With rev-vdW-DF2, we obtain for Sb3AlGa2P2As4 [Cm, no. 8] a volume of 24.3 Å³ per atom. With PBEsol, we obtain for δ-WN [P-6m2] (remark: doubtful: it includes the strain energy of another functional's geometry) an energy of formation of -0.29 eV per atom. When WN (P-6m2) is measured, the formation enthalpy is -24.5 kJ/mol, or -0.127 eV/atom (δ, WC-type, 298 K). Calculations on Al2B4P5N [Cm] with PBEsol+D3 yield a hole mass (harmonic mean over directions) of 0.392 m_e. With PET-OMAD-S (machine-learned potential), we obtain for Cd6Se3TeS2 [Cm] a shear modulus (Hill average) of 14.85 GPa, a Young's modulus (Hill average) of 40.69 GPa, a highest zone-centre vibration of the computed cell of 272.4 cm⁻¹ and an energy of mixing from Cd2SeTe and Cd2SeS in the R3m structure of -0.490 meV/atom. With PET-OMAD-S (machine-learned potential), we obtain for ordered Ge0.5Si0.5O2 [P21/c, no. 14] a volume of 8.6 Å³ per atom. With HSE06@PBE, we obtain for high-temperature clinoenstatite (MgSiO3) a computed smallest direct gap of 6.517 eV. Experiment gives MgSiO3 (enstatite, Pbca) a band gap of 8.8 eV (300 K, normal-incidence specular reflectance). With WC, we obtain for the (110) CoNiAl2 surface [P4/mmm, no. 123] (8.2 Å thick) a density of states within about 0.2 eV of the Fermi level of 0.522 states/eV per atom and a largest spin moment on one atom of 0.001 μB. Calculations on MnP-type NiSi [Pnma] with PBEsol yield a lattice constant a of 5.080 Å, a lattice constant b of 3.375 Å, a lattice constant c of 5.506 Å, a density of 6.106 g/cm³, a mean distance to the nearest neighbour of 2.263 Å and a shortest distance between two atoms of 2.263 Å. Experiment gives it a = 5.182, b = 3.334, c = 5.619 Å (powder X-ray diffraction, on the paper's own axes) and a density of 5.99 g/cm³.